Ta2HfS4Te2 (P3m1); GAM; calculated band gap 0.00 eV
Ni4CuSe8 (F-43m); PBEsol+DMFT; calculated band gap 0.00 eV
disilver selenide (Ag2Se) (Cmcm); r2SCAN meta-GGA; calculated band gap 0.88 eV; vs experiment: Ag2Se (β): band gap = 0.07 eV
MgMn2SSe2 (Imm2); PBEsol+DMFT (remark: not the ground state); calculated band gap 2.55 eV
B2 PtTi (Pm-3m), at 16 GPa; MS2; calculated band gap 0.00 eV
Hg2MgTe3 (P-3m1); HISS; calculated band gap 0.00 eV
Ta2HgBr6 (C2/m); rev-vdW-DF2; calculated band gap 0.00 eV
GdCuOSe (P4/nmm); r2SCANh; calculated band gap 2.53 eV
Ga4Al4TeSe7 (P3m1), (0001) biaxial strain, ε = +0.75%; HSE06+D3(BJ); calculated band gap 1.50 eV
cesium sodium scandium chloride double perovskite (Fm-3m), lattice parameters set to Cs2NaTbCl6 values; HSE06 hybrid DFT; calculated band gap 5.54 eV
BaTiS3 (P3m1); GW (G0W0@PBE); calculated band gap 1.50 eV; vs experiment: BaTiS3 (quasi-1D hexagonal, P63cm): band gap = 0.35 eV (polarised infrared transmission)
W2N3Br3 (Pm); rVV10; calculated band gap 0.00 eV
TaPd (P4/nmm), (001) biaxial strain, ε = +3%; r2SCAN meta-GGA; calculated band gap 0.00 eV
Al5NAs2Sb2 (R3m), lattice parameters set to Ga5NAs2Sb2 values; HSE06 hybrid DFT; calculated band gap 0.00 eV
In4GaAs3Bi2 (Imm2); r2SCAN meta-GGA; calculated band gap 0.00 eV
Hf2GaN (R-3m); DFT-LDA; calculated band gap 0.00 eV
Al2LaSi2 (P4/mmm); DFT (PBEsol); calculated band gap 0.00 eV
InAlAs2 (P3m1), lattice parameters set to GaAlAs2 values; r2SCAN meta-GGA; calculated band gap 1.18 eV
K2NaLaF6 (I4/m); r2SCAN meta-GGA; calculated band gap 6.98 eV
C3H9ISn (P2_1/m), at 4.5 GPa; HSE06+D3(BJ) (remark: doubtful: the cell isn't fully relaxed); calculated band gap 4.13 eV
CrPt6In (P4/mmm); optB88-vdW; calculated band gap 0.00 eV
iron monoboride (FeB) (P-6m2), +1.5% uniaxial deformation along [1-100]; r2SCAN meta-GGA; calculated band gap 0.00 eV; vs experiment: unstrained FeB (Pnma): band gap = 0 eV (a metal, no gap)
Lu2Cu2S5 (P4_2/m), lattice parameters set to La2Cu2S5 values; HSE06 hybrid DFT; calculated band gap 0.00 eV
CdBe3S3Te (R3m); HSE06 hybrid DFT; calculated band gap 2.20 eV
MoSn3S6Se2 (C2/m), at 1 GPa; DFT (PBEsol); calculated band gap 0.00 eV
Nb7Cu (I4/mmm), shear strain of +5.4% between the [001] and [100] directions; HSE06 hybrid DFT; calculated band gap 0.00 eV
BeZn4Se2Te3 (R3m); HSE06 hybrid DFT; calculated band gap 1.73 eV
C8H28F6N2O4V2 (P-1); DD-r2SCANH; calculated band gap 8.39 eV
RbCuC2 (P4_2/mmc); WC; calculated band gap 1.97 eV
Ru7Co (Fm-3m), (001) biaxial strain, ε = +0.8%; HSE06 hybrid DFT; calculated band gap 0.00 eV
SrPbHf2O6 (Imm2); HSE06 hybrid DFT; calculated band gap 4.71 eV
CaTi2O5 (P-1), on the lattice of CaGe2O5; r2SCAN0; calculated band gap 5.71 eV